Q: What does r²SCAN give for PuRh₃ (R3̄m, #166) (remark: doubtful: a missing or small moment may come from starting with too little spin, or none)?
A: The volume is 16 Å³ per atom.
Experimentally, PuRh3 (Pm-3m) has a volume of 16.11 Å³/atom (diffraction).

Q: What does r2SCAN+D3(BJ) give for indium(III) bromide (C2/m, #12)?
A: The volume is 31 Å³ per atom.
Experiment gives it a volume of 30.33 Å³/atom (diffraction).

Q: What does r2SCAN-L give for Ga₃Mg₃Ni₂Pd (P6̄, #174)?
A: The volume is 15 Å³ per atom.

Q: What does MACE-MPA-0 (machine-learned potential) give for Fe₁₂PdPt₃ (Im3̄m, #229)?
A: The volume is 13 Å³ per atom.

Task: estimate the MACE-MPA-0 (machine-learned potential) result for BCuHg₂Se₄ (C2, #5).
Answer: volume 23 Å³ per atom

Q: What does r2SCAN+SOC give for PdY₃Zn₂ (P4/mmm, #123)?
A: The volume is 22 Å³ per atom.

Q: What does r2SCAN+SOC give for AlIrMgTi (F4̄3m, #216)?
A: The volume is 15 Å³ per atom.

Task: estimate the PET-OMat-S (machine-learned potential) result for GeNiTa₂ (P2₁/m, #11).
Answer: volume 16 Å³ per atom

Q: What does PET-MAD-S 1.6 (machine-learned potential) give for BaGa₂Ir (R3̄m, #166)?
A: The volume is 24 Å³ per atom.

Q: What does PET-OMat-S (machine-learned potential) give for ordered SrPb₂Te₀.₅Se₂.₅ (C2, #5)?
A: The volume is 32 Å³ per atom.

Task: estimate the r²SCAN result for S₃Zr₂ (C2/m, #12).
Answer: volume 21 Å³ per atom

Task: estimate the PBEsol result for Ag5Cu (P-3m1).
Answer: volume 16 Å³ per atom

Q: What does r²SCAN give for ordered AgCd₁.₅Hg₀.₅AlS₄ (Pm, #6)?
A: The volume is 23 Å³ per atom.

Q: What does MACE-MPA-0 (machine-learned potential) give for GaNb₂O₈Sc (P1̄, #2)?
A: The volume is 12 Å³ per atom.

Task: estimate the SevenNet-l3i5 (machine-learned potential) result for lithium metasilicate (Cmc2₁, #36).
Answer: volume 10 Å³ per atom
Experiment gives it a volume of 9.84 Å³/atom (diffraction).

Task: estimate the HSE06 result for Cs₂PbS₄Zn₂ (C2/m, #12).
Answer: volume 28 Å³ per atom

Task: estimate the r²SCAN result for Ca₂IrMg₃ (P6₃/mmc, #194).
Answer: volume 23 Å³ per atom

Q: What does PBEsol give for AuIn₂Sc₃ (P4/mmm, #123)?
A: The volume is 21 Å³ per atom.

Task: estimate the rev-vdW-DF2 result for ordered W₀.₅Mo₀.₅S₀.₅Se₁.₅ (Pm, #6).
Answer: volume 20 Å³ per atom

Task: estimate the PBEsol result for Mo₅TaTi₂ (P4₂/mmc, #131).
Answer: volume 16 Å³ per atom

Task: estimate the PET-MAD-S 1.6+D3(BJ) (machine-learned potential) result for AsFrSn (P6₃mc, #186).
Answer: volume 37 Å³ per atom

Q: What does rVV10 give for Ti2PSe2 (R-3m)?
A: The volume is 20 Å³ per atom.

Task: estimate the PET-OMat-S (machine-learned potential) result for PtRhW (Imm2, #44).
Answer: volume 15 Å³ per atom

Task: estimate the SevenNet-l3i5 (machine-learned potential) result for AlC₂PV₄ (P6̄m2, #187).
Answer: volume 12 Å³ per atom